## CaWO4 [I41/a], -1% biaxial strain in the (001) plane
PET-OMat-S (machine-learned potential) results
atomic volume: 13.4 Å³/atom
expt.: unstrained CaWO4 (I41/a): volume 13.02 Å³/atom (298 K, diffraction)

## GeHfN4O2Si2 [P1]
SevenNet-l3i5+D3(BJ) (machine-learned potential) results
formation energy: -1.49 eV/atom

## Ge2NiTi [Pmn2_1], (001) biaxial strain, ε = -0.75%
GGA-PBEsol results
atomic volume: 14.2 Å³/atom

## germanium(II) sulfide [P6_3mc]
revPBE results
calculated band gap: 0.92 eV
expt.: GeS (Pnma): band gap 1.59 eV (single crystal, room-temperature absorption)

## GeNiPdSi [Pm], +1.6% uniaxial strain parallel to [100]
r²SCAN results
density of states within about 0.2 eV of the Fermi energy: 0.296 states/eV per atom

## C7NbTa6 [R-3m], (0001) biaxial strain, ε = -1%
GGA-PBEsol results
εzz (z normal to the (0001) plane): 0.729 %

## Cl5Cs3Zn [I4/mcm], +0.5% uniaxial strain parallel to [100]
GGA-PBE results
remark: doubtful
hole eff. mass (directional harmonic avg.): 2.286 m_e

## InGa2AuSb4 [Pmm2]
GGA-PBEsol results
remark: doubtful
density of states within about 0.2 eV of the Fermi energy: 0.420 states/eV per atom

## barium sulphate [Cmcm]
GGA-PBEsol results
calculated band gap: 5.71 eV

## FeO3V [R3], cell parameters taken from CrFeO3
GGA-PBE results
density of states within about 0.2 eV of the Fermi energy: 0.890 states/eV per atom
maximum spin magnetic moment on a single atom: 3.478 Bohr magnetons

## As2In4PSb [Amm2]
GFN1-xTB (tight binding) results
atomic volume: 28.9 Å³/atom

## Al2LaO6Y [P4/mmm], under an applied pressure of 20 GPa
GGA-PBEsol results
atomic volume: 9.5 Å³/atom